Al₂Ga₃InSb₆ (space group Cm) by TASK → calculated E_g 0.8 eV
PdNi (space group Pm-3m) by HSE06 → calculated E_g 0.0 eV
BaHfN2 (space group I-42d) by OFR2 → calculated E_g 2.4 eV [expt.: BaHfN2 (P4/nmm): band gap 2.17 eV (polycrystal, optical absorption edge)]
Cu₃SrO₄ (space group Cmmm) by HSE06 (remark: doubtful) → calculated E_g 2.7 eV
FrOsF6 (space group R-3m) by HSE06 → calculated E_g 3.7 eV
InCuCo₂ (space group P4/mmm) by PBEsol+DMFT → calculated E_g 0.0 eV
TiSTe (space group P-6m2), 1.5 GPa by HSE06+D3(BJ) → calculated E_g 0.0 eV
Ir₅V₃ (space group Amm2) by PBEsol+DMFT → calculated E_g 0.0 eV
Rh₄Zr₄Zn₃Mg (space group I4mm), ε = -2.4% along [001], all other strain components zero by HSE12s → calculated E_g 0.0 eV
Al₂GaP₂As (space group P3m1), ε_[11-20] = +1%, uniaxial by rSCAN → calculated E_g 1.7 eV
Co₃Ru (space group R-3m) by HISS → calculated E_g 0.0 eV
LuSeF (space group P6₃/mmc) by DD-r2SCANH → calculated E_g 3.3 eV